First-principles data

We ran r²SCAN+rVV10 on ZnBeTe2 (Pna21, #33) and found that its bulk modulus is 56 GPa.
When Cu2In2TiS4 (P42/mcm, #132) is calculated with r²SCAN+rVV10, the bulk modulus is 41 GPa.
When La3NiRh2P3 (P63/mmc, #194) is calculated with r²SCAN, the bulk modulus is 117 GPa.
When Ir2TiAl (I4/mmm, #139) is calculated with r²SCAN, the bulk modulus is 251 GPa.
We ran r²SCAN on Ti3Mo4C7 (R-3m, #166) and found that its bulk modulus is 323 GPa.
We ran r²SCAN on Cs2SiP2 (Ibam, #72) and found that its bulk modulus is 20 GPa.
We ran r²SCAN on PdCrNbO6 (P-421m) and found that its bulk modulus is 226 GPa.
We ran r²SCAN on Y2ThGe4Si8O4 (R-3m, #166) and found that its bulk modulus is 104 GPa.
We ran r²SCAN on Y3InN3 (P4/mmm, #123) and found that its bulk modulus is 105 GPa.
When tungsten diboride (R-3m, #166) is calculated with r²SCAN, the bulk modulus is 337 GPa. Experiment gives WB2 (P63/mmc) a bulk modulus of 349 GPa (powder, ultrasonic).
When K15NaNi8O16 (P4/mmm, #123) is calculated with r²SCAN+U, the bulk modulus is 34 GPa.
When LiAlB4 (P6/mmm, #191) is calculated with r²SCAN, the bulk modulus is 137 GPa.
We ran r²SCAN+rVV10 on Na3WSb3Te2O18 (P3, #143) and found that its bulk modulus is 120 GPa.
We ran r²SCAN on LaAlN2 (I-42d) and found that its bulk modulus is 140 GPa.
When WAs2Te2 (P3m1, #156) is calculated with r²SCAN+rVV10, the bulk modulus is 33 GPa.
We ran r²SCAN on L12 FeNi3 (Pm-3m) and found that its bulk modulus is 211 GPa.
We ran GGA-PBEsol on ScZr2 (P6/mmm, #191) and found that its bulk modulus is 87 GPa.
We ran r²SCAN on Li8Mg4Hg3CdP8 (P-4, #81) and found that its bulk modulus is 58 GPa.
We ran r²SCAN on Sr3PbHf4Ge4O20 (P2, #3) and found that its bulk modulus is 112 GPa.
We ran r²SCAN+rVV10 on Ta5Sb3As (Cm, #8) and found that its bulk modulus is 125 GPa.
We ran r²SCAN on Ti2AlB2N2 (R-3m, #166) and found that its bulk modulus is 270 GPa.
When Zn2BiSb3 (P21/c, #14) is calculated with r²SCAN, the bulk modulus is 41 GPa.
We ran GGA-PBEsol on Sc3ZnB5 (Cmcm, #63) and found that its bulk modulus is 162 GPa.
When LuHfCN (P4/mmm) is calculated with r²SCAN, the bulk modulus is 214 GPa.
When barium arsenate (R-3m, #166) is calculated with r²SCAN, the bulk modulus is 78 GPa.
When FeSe2 (Pa-3) is calculated with r²SCAN, the bulk modulus is 124 GPa. As measured, FeSe2 (marcasite-type orthorhombic, Pnnm) has a bulk modulus of 121.6 GPa (single crystal, 300 K, single-crystal X-ray microdiffraction in diamond anvil cell).
We ran r²SCAN on Fe3CoSi4 (P21) and found that its bulk modulus is 218 GPa.
We ran r²SCAN+rVV10 on super-Cmcm indium antimonide and found that its bulk modulus is 43 GPa. Experiment gives InSb (F-43m) a bulk modulus of 46.6 GPa (293 K).
We ran r²SCAN on Bi2TeS2 (R3m, #160) and found that its bulk modulus is 25 GPa.
When ScTaO4 (I-4m2) is calculated with r²SCAN, the bulk modulus is 182 GPa.
When YGeSiH4BrF2 (P2/m) is calculated with r²SCAN, the bulk modulus is 15 GPa.
When LiGaCr4O8 (F-43m) is calculated with r²SCAN+U, the bulk modulus is 174 GPa.